How well do first-principles methods describe 2Ha-TaSe2?

Debye temperature: calculated: r2SCAN+rVV10 214 K | lab: 202 K (2H, calorimetric, specific heat)
Lattice constant c: calculated: r2SCAN+D3(BJ) 12.97 Å; rVV10 13.07 Å | lab: 12.74 Å (powder XRD); 12.7 Å (2H); 12.692 Å (2H); 12.71 Å (2H)
Volume: calculated: r2SCAN+D3(BJ)-ATM 22.5 Å³/atom; r2SCAN+D3(BJ) 22.26 Å³/atom; optB88-vdW 22.81 Å³/atom; optB86b-vdW 22.24 Å³/atom; r²SCAN 23.42 Å³/atom; PBE+D3(BJ) 21.5 Å³/atom; LDA 20.83 Å³/atom; vdW-DF-cx 21.77 Å³/atom; rVV10 23.06 Å³/atom; HSE06+D3(BJ) 20.69 Å³/atom; rev-vdW-DF2 22.24 Å³/atom; r2SCAN+rVV10 22.26 Å³/atom; vdW-DF3-opt2 22.05 Å³/atom; r2SCAN+D4 22.61 Å³/atom | lab: 21.58 Å³/atom (diffraction)
Density: calculated: r²SCAN 8.01 g/cm³; rev-vdW-DF2 8.44 g/cm³; r2SCAN+D3(BJ) 8.428 g/cm³; r2SCAN+D4 8.29 g/cm³; vdW-DF3-opt2 8.51 g/cm³; vdW-DF-cx 8.62 g/cm³; r2SCAN+rVV10 8.43 g/cm³; optB86b-vdW 8.43 g/cm³; optB88-vdW 8.22 g/cm³ | lab: 8.66 g/cm³ (2H); 8.669 g/cm³ (2H)
Lattice constant a: calculated: r2SCAN+D3(BJ) 3.447 Å; rVV10 3.496 Å | lab: 3.436 Å (powder XRD)
Plasma energy: calculated: r2SCAN, from the optical spectrum 2.8 eV | lab: 0.746 eV (along c, from the spectral weight below 2,000 cm⁻¹, by infrared reflectivity, on a single crystal)